crystal & symmetry & case & experimental value & method & remark & result \\
\hline
USi & Cmcm & - & USi (orthorhombic, Pnma): density = 10.4 g/cm³ (theoretical density) & r2SCAN & - & mass per unit volume 11.02 g/cm^3; cohesion energy 5.30 eV per atom; total DOS at the Fermi energy 0.67 per eV per atom \\
DyRh4In3 & I4/mmm & - & - & r2SCAN & - & ΔE$_{f}$ -0.69 eV per atom \\
LaBiNi$_{2}$O$_{6}$ & P2$_{1}$/m & - & - & r2SCAN+U & - & calculated smallest direct band-gap energy E$_{g}$,dir 0.75 eV \\
LiSbF$_{6}$ & R$\bar{3}$ & - & - & the RPA on the volume (on PBEsol's orbitals) & - & RPA atomic volume 12.74 Å3/atom \\
Li$_{2}$AlRhS$_{4}$ & P2/c & - & - & HSE06 & - & calculated VBM–CBM gap 2.65 eV \\
hcp Tl & - & no spin & Tl (P63/mmc): cohesive energy = 1.87 eV per atom (sublimation energy); Tl (hex, P63/mmc): density = 11.85 g/cm³ & r2SCAN & - & mass per unit volume 11.28 g/cm^3; cohesion energy 2.08 eV per atom; total DOS at the Fermi energy 0.41 per eV per atom \\
KTi(SO4)2·H2O & No. 11 & - & - & r2SCAN+U & the magnetic order is undecided & magnetization M 0.00 μ_B/atom \\
ordered K$_{0.5}$Li$_{0.5}$PO$_{3}$ & C2 & - & - & r2SCAN & - & ΔE$_{f}$ -2.43 eV per atom \\
TiAl$_{4}$C$_{4}$ & P$\bar{3}$m1 & - & - & PBE & - & bulk modulus B$_{0}$ 176 GPa \\
CsMnTaS4 & I-4 & - & - & r2SCAN & - & ΔE$_{f}$ -1.26 eV per atom \\
PbFCl-type EuBrF & P4/nmm & - & - & r2SCAN+rVV10 & - & mass per unit volume 6.62 g/cm^3; E$_{hull}$ (compound itself excluded from the hull) -68 meV atom⁻¹; cohesion energy 4.91 eV per atom \\
BeSiN$_{2}$ & P2/m & - & BeSiN2 (Pna21): volume = 8.36 Å³/atom (diffraction) & PBE & - & cell volume per atom 7.7 Å3/atom \\
CeTcSi2 & P21/m & - & - & PBE & - & mass per unit volume 6.54 g/cm^3; E$_{hull}$ (compound itself excluded from the hull) 32 meV atom⁻¹; cohesion energy 5.76 eV per atom; total DOS at the Fermi energy 1.34 per eV per atom \\
hexagonal BaF$_{2}$ & - & - & BaF2 (fluorite, Fm-3m): electronic permittivity = 2.15 (298 K) & r2SCAN & - & ion-clamped dielectric constant (r²SCAN) 2.59 \\
Mg$_{2}$ZnN$_{2}$ & P2$_{1}$/m & - & - & r2SCANh & - & ΔE$_{f}$ -0.57 eV per atom \\
Pb$_{2}$SiO$_{3}$Cl$_{2}$ & I4/m & - & - & r2SCAN+rVV10 & - & ΔE$_{f}$ -2.03 eV per atom \\
ordered CsIn$_{0.5}$Ga$_{0.5}$Br$_{3}$ & Fm$\bar{3}$m & - & - & rev-vdW-DF2 & - & mass per unit volume 4.42 g/cm^3; E$_{hull}$ (compound itself excluded from the hull) 36 meV atom⁻¹ \\
BaSrZrO4 & C2/m & - & - & r2SCAN & - & ΔE$_{f}$ -3.37 eV per atom \\
Ti$_{2}$NiAl$_{5}$Si$_{2}$ & I4/mmm & no spin & - & r2SCAN & - & shear modulus 99 GPa; Young's modulus E 236 GPa \\
wurtz-kesterite Li$_{2}$CoSnS$_{4}$ & - & - & - & a test of r2SCAN's magnetic order (no splitting calculated) & - & HSE06-calculated average altermagnetic (AM) splitting of opposite-spin bands 0.000 eV \\
Li$_{3}$SmTl$_{4}$ & Pmma & - & - & r2SCAN & 4f moments left out & magnetization M 0.00 μ_B/atom \\
NdReB2 & Pnma & - & - & PBE & - & bulk modulus B$_{0}$ 189 GPa \\
Ca$_{2}$Co$_{3}$Fe$_{2}$O$_{10}$ & P1 & - & - & r2SCAN & - & ΔE$_{f}$ -1.86 eV per atom \\
Rb$_{3}$Mg$_{2}$Br$_{4}$F$_{7}$ & I4/mmm & - & - & r2SCAN+rVV10 & - & ΔE$_{f}$ -2.61 eV per atom \\